r2SCAN+D3 gives hexagonal V$_2$GeC [P6$_3$/mmc] (remark: without LO-TO splitting) a top optical phonon of 676 cm⁻¹. Experimentally, Si (Fd-3m) has a highest zone-centre phonon of 520 cm⁻¹ (Raman scattering). LDA predicts that diamond cubic Si [Fd-3m] (remark: without LO-TO splitting) has a top optical phonon of 514 cm⁻¹. Experiment gives CaO (Fm-3m) a highest zone-centre phonon of 311 cm⁻¹. HSEsol gives rock-salt calcia [Fm$\bar{3}$m] (remark: without LO-TO splitting) a top optical phonon of 291 cm⁻¹. Experiment gives BiTeI (P3m1) a highest zone-centre phonon of 150 cm⁻¹ (trigonal layered ambient-pressure phase, single crystal, polarised Raman spectroscopy). optB88-vdW gives trigonal BiTeI (bismuth telluride iodide) [P3m1] (remark: without LO-TO splitting) a top optical phonon of 146 cm⁻¹. In the lab, CuS (P63/mmc) shows a highest zone-centre phonon of 475 cm⁻¹ (film, Raman spectroscopy). optB86b-vdW gives hexagonal cupric sulfide (remark: without LO-TO splitting) a top optical phonon of 431 cm⁻¹. r2SCAN+D3 predicts that Ba2CuTeO6 [C2/m] (remark: without LO-TO splitting) has a top optical phonon of 706 cm⁻¹. vdW-DF-cx gives tetragonal WOCl$_4$ (tungsten(VI) oxytetrachloride) [I4] (remark: without LO-TO splitting) a top optical phonon of 777 cm⁻¹. Experimentally, YVO4 (I41/amd) has a highest zone-centre phonon of 891 cm⁻¹ (powder, FT-Raman). PET-MAD, harmonic, on a structure that the potential relaxed and DFT didn't predicts that zircon-type yttrium orthovanadate (remark: without LO-TO splitting) has a top optical phonon of 882 cm⁻¹. In experiments on Ge (Fd-3m), the highest zone-centre phonon is 300 cm⁻¹ (at room temperature, by Raman spectroscopy, on intrinsic Ge). vdW-DF-cx gives α-germanium (remark: without LO-TO splitting) a top optical phonon of 286 cm⁻¹. As measured, MgWO4 (P2/c) has a highest zone-centre phonon of 916.8 cm⁻¹ (wolframite, highest Raman-active mode (Ag); infrared modes not listed, Raman spectroscopy). RPBE gives wolframite-type magnesium tungsten oxide (remark: without LO-TO splitting) a top optical phonon of 870 cm⁻¹. When C (Fd-3m) is measured, the highest zone-centre phonon is 1333 cm⁻¹ (diamond, single crystal, confocal micro-Raman). r2SCANh gives cubic C (carbon) [Fd$\bar{3}$m] (remark: without LO-TO splitting) a top optical phonon of 1351 cm⁻¹. In the lab, KTaO3 (Pm-3m) shows a highest zone-centre phonon of 543 cm⁻¹ (powder, 300 K, infrared reflectivity). r2SCAN+rVV10 predicts that perovskite potassium tantalum oxide (remark: without LO-TO splitting) has a top optical phonon of 541 cm⁻¹. vdW-DF3-opt2 predicts that rock-salt titanium mononitride [Fm$\bar{3}$m] (remark: without LO-TO splitting) has a top optical phonon of 530 cm⁻¹. As measured, YTiO3 (Pnma) has a highest zone-centre phonon of 650 cm⁻¹ (single crystal, 80 K, polarized Raman scattering). r2SCAN+rVV10 gives perovskite YTiO$_3$ [Pnma] (remark: without LO-TO splitting) a top optical phonon of 616 cm⁻¹. Measurements on GaN (F-43m) find a highest zone-centre phonon of 552 cm⁻¹. optB86b-vdW predicts that beta-gallium(III) nitride (remark: without LO-TO splitting) has a top optical phonon of 529 cm⁻¹. As measured, NdVO4 (I41/amd) has a highest zone-centre phonon of 871.1 cm⁻¹ (Raman). PBE0 predicts that NdVO4 [I41/amd] (remark: without LO-TO splitting) has a top optical phonon of 924 cm⁻¹.